Calculated properties

Task: estimate the PBE+D3(BJ) result for C₄Ge₃Pb (P3m1, trigonal).
Answer: ΔHf 1.15 eV per atom

Task: estimate the DFT (PBEsol) result for O₄SiZn₂-II.
Answer: lattice constant a 7.033 Å, c lattice constant 6.437 Å, mass per unit volume 4.648 g/cm3 and average nearest-neighbor distance 1.737 Å
In the lab, O4SiZn2 (I-42d) shows a = 7.007, c = 6.464 Å (diffraction structure refinement). In the lab, O4SiZn2 (willemite, R-3) shows a density of 4 g/cm³.

Task: estimate the SCAN result for AgCoCuSn (F-43m, cubic) (under 10 GPa pressure) (remark: doubtful).
Answer: spin polarisation in the vicinity of the Fermi level -4.48 % and largest local spin magnetic moment μ_spin 1.635 Bohr magnetons

Q: What does CHGNet 0.3.0 (machine-learned potential) give for AlGa₂N₃ (Immm, orthorhombic) (uniaxially strained by +0.5% along [001])?
A: The volume is 9.4 Å³/atom.

Q: What does r2SCAN meta-GGA give for As₂GaIn₃P₂ (Cm, monoclinic) (uniaxially strained by +1% along [010])?
A: The volume is 25.7 Å³/atom.

Q: What does PET-OMAD-S (machine-learned potential) give for CGe₃ (P-4m2, tetragonal)?
A: The elastic stiffness c44 is 76.79 GPa, the Poisson's ratio (Hill) is 0.268, the HV (empirical estimate) is 8.613 GPa, the polycrystalline P-wave velocity is 5.627 km s⁻¹, the shear sound speed (polycrystalline) is 3.168 km s⁻¹ and the θD from elastic constants is 409.8 K.

Q: What does DFT (PBE) give for cubic Laves phase CaNi₂ ((001)-plane biaxial strain: +2.4%, cell clamped out of plane)?
A: The average nearest-neighbor distance is 2.717 Å, the shortest Ni–neighbor distance in the first coordination shell is 2.577 Å and the maximum first-shell bond length around nickel is 2.607 Å.

Q: What does r2SCAN meta-GGA give for Ge₂TiV (Pmm2, orthorhombic) (shear strain of +2.25% between the [001] and [010] directions)?
A: The density of states within about 0.2 eV of the Fermi energy is 0.608 states/eV per atom and the average Fermi velocity is 4.371 10⁵ m/s.

Q: What does MEAM (force field) give for MnFe2Ni3 (P4/mmm) (-1% biaxial strain in the (001) plane)?
A: The volume is 11.4 Å³/atom.

Q: What does PET-OMat-S (machine-learned potential) give for LiCu2 (I4/mmm)?
A: The volume is 12.1 Å³/atom.

Q: What does MACE-MPA-0+D3(BJ) (machine-learned potential) give for beta-GaAlO3 (C2/m) (+3.6% biaxial strain in the (010) plane, other dimensions held) (remark: without LO-TO splitting)?
A: The top zone-centre optical mode is 709 1/cm.

Task: estimate the PET-OMat-S (machine-learned potential) result for HgMgO₈W₂ (P2, monoclinic) (remark: without LO-TO splitting).
Answer: top zone-centre optical mode 830 1/cm